Task: estimate the MACE-MPA-0 (machine-learned potential) result for Fe3Co2Ni7 (Pmmm, No. 47) (under biaxial strain of -3% in the (001) plane, other dimensions fixed).
Answer: energy relative to the unstrained cell 31.02 meV/atom and mean in-plane stress, positive in tension -16.32 GPa

Q: What does MACE-MPA-0 (machine-learned potential) give for InGaSc2N4 (Pm, No. 6)?
A: The energy of formation is -0.94 eV/atom.

Q: What does PBE+D3(BJ) give for VSSe (P-6m2, No. 187) (under biaxial strain of +2% in the (0001) plane, other dimensions fixed)?
A: The net moment is 0.27 μB/atom.

Task: estimate the PBE result for CoCu (P-6m2) (on the lattice of CoPd).
Answer: calculated band gap 0.00 eV

Task: estimate the PBE result for Rb4SnO4 (P-1, No. 2) (under uniaxial strain of +2% in the [100] direction).
Answer: calculated band gap 2.17 eV

Task: estimate the AM05 result for Li2FeCoO4 (I-4m2).
Answer: density of states within about 0.2 eV of the Fermi level 0.618 states/eV per atom, spin polarisation near the Fermi level -51.15 % and largest spin moment on one atom 2.538 μB

Q: What does r2SCAN give for Ba2TiSnO6 (P4/mmm)?
A: The density is 6.630 g/cm³, the mean distance to the nearest neighbour is 2.176 Å, the lattice constant a is 5.744 Å, the lattice constant c is 4.079 Å and the mean distance from the Sn site to its 6 nearest neighbours is 2.068 Å.

Q: What does PBEsol give for BaSrFe4Se6 (Amm2) (spins ferromagnetic)?
A: The density of states within about 0.4 eV of the Fermi level is 0.800 states/eV per atom, the spin polarisation near the Fermi level is -7.03 % and the largest spin moment on one atom is 2.429 μB.

Q: What does GFN1-xTB (tight binding) give for Bi3SbTe6 (Pm, No. 6) (under uniaxial strain of +1.2% in the [100] direction)?
A: The volume is 30.4 Å³/atom.

Task: estimate the PBE result for Pb2CGe (P-4m2, No. 115) (remark: doubtful).
Answer: mean Fermi velocity 4.062 10⁵ m/s

Task: estimate the LDA result for Au4NCl (I-4m2, No. 119) (at 4 GPa).
Answer: density of states within about 0.2 eV of the Fermi level 0.197 states/eV per atom

Q: What does PBE give for HfSnO4 (P4/mmm, No. 123)?
A: The density is 8.945 g/cm³, the mean distance to the nearest neighbour is 2.212 Å, the lattice constant a is 3.620 Å, the lattice constant c is 5.118 Å and the mean distance from the Sn site to its 8 nearest neighbours is 2.223 Å.

Task: estimate the PBE result for SnWS5 (C2, No. 5) (+4.5% shear, axes [010] and [100]) (remark: doubtful: the cells may differ in a second way, such as a distortion that only some of them made, so their differences needn't come from the stated change).
Answer: calculated smallest direct gap 0.642 eV

Q: What does PET-MAD-S 1.6 (machine-learned potential) give for TiO2 (P42/nmc, No. 137) (at 2 GPa)?
A: The lowest optical phonon at the zone centre (negative if imaginary) is -60.85 cm⁻¹.

Measurements on WB2 (P63/mmc) find a bulk modulus of 349 GPa (powder, ultrasonic).
Task: estimate the r2SCAN result for AlB2-type WB2.
Answer: bulk modulus 336 GPa

Task: estimate the PBE result for FeCoNi (I4mm, No. 107) (at 12 GPa).
Answer: lattice constant a 2.445 Å, lattice constant c 10.61 Å, density 9.084 g/cm³, mean distance to the nearest neighbour 2.444 Å, shortest distance from Fe to its first shell of neighbours 2.445 Å and longest distance from Fe to its first shell of neighbours 2.490 Å

Task: estimate the PBE result for Ta5Co4P4 (I4/m, No. 87).
Answer: lattice constant a 9.915 Å and lattice constant c 3.511 Å

Q: What does SevenNet-l3i5 (machine-learned potential) give for LaTi2TaO8 (I-4m2, No. 119)?
A: The lowest optical phonon at the zone centre (negative if imaginary) is 77.48 cm⁻¹.

Task: estimate the PBE+D3(BJ) result for TiSn3S4Se4 (P3m1, No. 156) (under uniaxial strain of +1% in the [0001] direction).
Answer: calculated smallest direct gap 0.310 eV

Task: estimate the r2SCAN result for CaMgHf2P4 (P4/mmm, No. 123) (+2.25% shear, axes [110] and [001]) (remark: doubtful).
Answer: density of states within about 0.2 eV of the Fermi level 0.194 states/eV per atom

Q: What does GW (G₀W₀@PBE) give for GaAl2PAs2 (P3m1, No. 156) (under uniaxial strain of -0.75% in the [0001] direction)?
A: The calculated smallest direct gap is 1.891 eV.

Q: What does PBE give for Sn2CdSe3 (P-3m1, No. 164)?
A: The energy of formation is -0.44 eV/atom.

Measurements on Ag2O (cubic, Pn-3m) at ambient pressure find a = 4.72 Å (298 K) and a density of 7.22 g/cm³ (298 K).
Q: What does r2SCAN give for cubic Ag2O (Pn-3m) (at 2 GPa)?
A: The lattice constant a is 4.718 Å, the density is 7.327 g/cm³, the mean distance to the nearest neighbour is 2.043 Å and the mean distance from the Ag site to its 2 nearest neighbours is 2.043 Å.

Task: estimate the PBE+D3(BJ) result for Bi2Sb2Se3Te3 (R3m, No. 160) (biaxial ε_∥ = -1%, (0001) plane).
Answer: calculated band gap 0.24 eV